Simulation summary

crystal, symmetry, method, remark, result, observed
zircon-type ZrSiO4, -, GGA-PBEsol, -, rigidity modulus μ of the isotropic aggregate 101 GPa; E (polycrystalline average) 264 GPa; isotropic transverse contraction ratio 0.300; C11 403 GPa; C12 67.2 GPa; C13 150 GPa, "shear modulus 98.5 GPa (zircon, 293 K, resonant ultrasound spectroscopy), Young's modulus 165 GPa (zircon, ceramic, 298 K), Poisson's ratio 0.25 (zircon, 298 K), C11 424.4 GPa (zircon), C12 70.3 GPa (zircon, single crystal, nonmetamict), C13 150.2 GPa (zircon)"
fluorite-type AuIn2, -, PBE0, -, rigidity modulus μ of the isotropic aggregate 21.8 GPa; E (polycrystalline average) 58.2 GPa; isotropic transverse contraction ratio 0.338; C11 83.4 GPa; C12 48.1 GPa; C13 48.1 GPa, -
antifluorite Mg2Ge, Fm-3m, PBE+D3, -, rigidity modulus μ of the isotropic aggregate 46.7 GPa; E (polycrystalline average) 109 GPa; isotropic transverse contraction ratio 0.168; C11 117 GPa; C12 23.9 GPa; C13 23.9 GPa, "shear modulus 46.8 GPa (Voigt average from measured stiffnesses), C11 118 GPa (single crystal, 298 K, adiabatic), C12 23 GPa (sound velocities)"
rutile manganese(II) fluoride, -, BEEF-vdW, -, rigidity modulus μ of the isotropic aggregate 27.5 GPa; E (polycrystalline average) 73.9 GPa; isotropic transverse contraction ratio 0.346; C11 92.7 GPa; C12 72.0 GPa; C13 63.5 GPa, "shear modulus 31.65 GPa (rutile, 300 K, Hill average of single-crystal constants, pulse ultrasonic), Poisson's ratio 0.346 (rutile, 298 K, Hill average from single-crystal elastic constants, ultrasonic pulse), C11 105 GPa (single crystal, 200 K, ultrasonic velocity), C12 78 GPa (rutile, single crystal, resonance frequency), C13 70.9 GPa (295 K, average of earlier room-temperature measurements)"
boron carbide (B4C), Cm, HSEsol, -, rigidity modulus μ of the isotropic aggregate 214 GPa; E (polycrystalline average) 502 GPa; isotropic transverse contraction ratio 0.173, "B4C (R-3m): shear modulus 186.5 GPa (298 K, average of two sources), Young's modulus 450 GPa, Poisson's ratio 0.18"
marcasite-type iron diselenide, -, revPBE, -, rigidity modulus μ of the isotropic aggregate 88.7 GPa; E (polycrystalline average) 210 GPa; isotropic transverse contraction ratio 0.186; C11 208 GPa; C12 38.5 GPa; C13 76.7 GPa, -
chromium(III) oxychloride (CrOCl), Pmmn, MS2, -, rigidity modulus μ of the isotropic aggregate 19.9 GPa; E (polycrystalline average) 49.2 GPa; isotropic transverse contraction ratio 0.235; C11 174 GPa; C12 27.7 GPa; C13 2.8 GPa, -
Mg2Pb, Fm-3m, PBE0, -, rigidity modulus μ of the isotropic aggregate 32.2 GPa; E (polycrystalline average) 77.0 GPa; isotropic transverse contraction ratio 0.197; C11 79.2 GPa; C12 23.9 GPa; C13 23.9 GPa, "shear modulus 28.3 GPa, Young's modulus 68.2 GPa, Poisson's ratio 0.21, C11 71.7 GPa, C12 22.1 GPa"
inyoite (CaB3O3(OH)5·4H2O), -, revPBE, it relaxed far from the starting structure, rigidity modulus μ of the isotropic aggregate 11.2 GPa; E (polycrystalline average) 26.3 GPa; isotropic transverse contraction ratio 0.172; C11 39.9 GPa; C12 4.7 GPa; C13 6.9 GPa, -
hexagonal lanthanum oxide, -, PBE0, -, rigidity modulus μ of the isotropic aggregate 42.2 GPa; E (polycrystalline average) 114 GPa; isotropic transverse contraction ratio 0.346; C11 216 GPa; C12 127 GPa; C13 84.0 GPa, -
B2 TiFe, -, vdW-DF3-opt2, -, rigidity modulus μ of the isotropic aggregate 99.9 GPa; E (polycrystalline average) 258 GPa; isotropic transverse contraction ratio 0.290; C11 405 GPa; C12 105 GPa; C13 105 GPa, "C11 310 GPa (B2 (CsCl type), ultrasonic resonance and velocity), C12 86 GPa (B2 (CsCl type), ultrasonic resonance and velocity)"
cubic scandium fluoride, -, HSE, -, rigidity modulus μ of the isotropic aggregate 43.8 GPa; E (polycrystalline average) 114 GPa; isotropic transverse contraction ratio 0.305; C11 253 GPa; C12 19.7 GPa; C13 19.7 GPa, -